DFT results

* Ga₄P₃Sb (Amm2), under uniaxial strain of +1.5% in the [100] direction: PBEsol average volume per atom 23 Å³/atom
* stage-1 EuC₆: MACE-MPA-0 (machine-learned potential) average volume per atom 11 Å³/atom
* LiNbO3-type ZnGeO₃ (R3c): PBE average volume per atom 10 Å³/atom
* AlIn₂PSb₂ (Cm), (001) biaxial strain, ε = +1.6%: PBE average volume per atom 31 Å³/atom
* Tb2Hf2Co4Ge7 (I4/mmm): PBE average volume per atom 16 Å³/atom
* MgSnCdO₃ (P4mm), external pressure of 6 GPa: CHGNet 0.3.0+D3(BJ) (machine-learned potential) average volume per atom 13 Å³/atom
* ZrHfGe₂Se₈ (Pmm2), external pressure of 7.5 GPa: PET-MAD-S 1.6 (machine-learned potential) average volume per atom 22 Å³/atom
* AlCo₆Ir₂Ta₃ (Cm), external pressure of 3 GPa: PET-OMat-S (machine-learned potential) average volume per atom 13 Å³/atom
* ScInN2 (P4/mmm), +3% uniaxial strain along [001]: r2SCAN average volume per atom 12 Å³/atom
* AgAuCuSn (P3m1): PBEsol average volume per atom 19 Å³/atom
* Sn₂Ag₅Hf (Pmm2), (100) biaxial strain, ε = +2%: PET-OMat-S (machine-learned potential) average volume per atom 20 Å³/atom
* 2H-WSe2 (P63/mmc), -0.8% uniaxial strain along [1-100]: PBE+D3(BJ) average volume per atom 20 Å³/atom; vs expt.: unstrained WSe2 (P63/mmc): volume = 20.26 Å³/atom (diffraction)
* rock salt NaF (Fm3̄m): PBEsol average volume per atom 12 Å³/atom; vs expt.: volume = 12.49 Å³/atom (341 K, diffraction)
* brookite (TiO₂), (100) biaxial strain, ε = +3%: GFN1-xTB (tight binding) average volume per atom 10 Å³/atom; vs expt.: unstrained TiO2 (Pbca): volume = 10.72 Å³/atom (diffraction)
* BaSrCaMgSi2O8 (P3m1), -1.5% uniaxial strain along [0001]: PBE average volume per atom 13 Å³/atom
* GaBa₃PO₇ (P6₃mc): SevenNet-0 (machine-learned potential) average volume per atom 19 Å³/atom
* TaVN2 (P3m1): LDA average volume per atom 11 Å³/atom
* Re₂STe₃ (P3m1): rVV10 average volume per atom 24 Å³/atom
* PdCo₃GeSi₃ (Pm): PBEsol average volume per atom 12 Å³/atom
* AuK₅As₂ (P6₃/mmc), (101̄0) biaxial strain, ε = -0.8%: PBEsol average volume per atom 33 Å³/atom; vs expt.: unstrained AuK5As2 (P63/mmc): volume = 34.15 Å³/atom (diffraction)
* V₂HfH₄ (I4₁/a), (100) biaxial strain, ε = +1%: PBE average volume per atom 8 Å³/atom
* Au2AgSn2 (I41/amd): PBEsol average volume per atom 22 Å³/atom
* TaN (P6̄2m), (101̄0) biaxial strain, ε = -1.5%: PBEsol average volume per atom 11 Å³/atom; vs expt.: unstrained TaN (P-62m): volume = 11.34 Å³/atom (diffraction)
* MoWS₄ (P6̄m2): PBE+rVV10L average volume per atom 18 Å³/atom
* cubic Laves phase Zn₂Zr: optB88-vdW average volume per atom 16 Å³/atom; vs expt.: volume = 16.86 Å³/atom (diffraction)
* LaF₃ (P3̄m1), external pressure of 12 GPa: AM05 average volume per atom 15 Å³/atom; vs expt.: LaF3 (P-3c1) at ambient pressure: volume = 13.69 Å³/atom (diffraction)
* LiAu₃MnBe₃ (R3): PBEsol average volume per atom 13 Å³/atom
* YScSi₂O₇ (C2): r2SCAN average volume per atom 12 Å³/atom
* GaIn₂P₂As (Imm2), (001) biaxial strain, ε = -0.75%: PBE average volume per atom 25 Å³/atom
* Al₂IrNb (I4̄m2): revPBE average volume per atom 16 Å³/atom
* TiZr₂SiO₈ (Cmm2): MACE-MPA-0 (machine-learned potential) average volume per atom 11 Å³/atom
* hexagonal WSi₂: PBEsol average volume per atom 13 Å³/atom; vs expt.: WSi2 (I4/mmm): volume = 13.48 Å³/atom (diffraction)